Calculated properties

| formula | symmetry | functional | remark | result | experiment |
|---|---|---|---|---|---|
| hexagonal WN | P6$_{3}$/mmc, No. 194 | PBE | - | density of states within about 0.2 eV of the Fermi energy 0.327 states/eV per atom; relative energy vs. the I4/mmm polymorph -101.7 meV/atom | - |
| Fe2Pt2PdNi | Cm | LDA | - | net spin moment 1.2 μ_B/atom | - |
| orthorhombic In$_{3}$AsSb$_{2}$ | Imm2, No. 44 | WC | doubtful: it includes the strain energy of another functional's geometry | enthalpy of formation -0.1 eV/atom | - |
| rhombohedral Mn$_{5}$CuSe$_{6}$ | R$\bar{3}$, No. 148 | LDA | not the ground state | density of states within about 0.4 eV of the Fermi energy 0.650 states/eV per atom; spin polarisation near the Fermi level 0.54 %; max. atomic spin moment m$_{s}$ 3.962 μ_B | - |
| orthorhombic SnSi$_{7}$ | Amm2, No. 38 | PBEsol | doubtful: differences from other cells or methods may come from unequal k-meshes, smearings or other settings | lowest zone-center optical phonon frequency (negative if imaginary) 54.35 1/cm | - |
| 4H-ZnS | - | PBE | - | atomic volume 20 Å3/atom | volume 19.81 Å³/atom (4-layer polytype, diffraction) |
| cubic SnSe | F$\bar{4}$3m, No. 216 | rev-vdW-DF2 | - | atomic volume 38 Å3/atom | SnSe (Fm-3m): volume 27.27 Å³/atom (diffraction) |
| orthorhombic SiGe | Pmma, No. 51 | PBEsol | - | largest Ge–ligand distance in the first coordination shell 2.442 Å | - |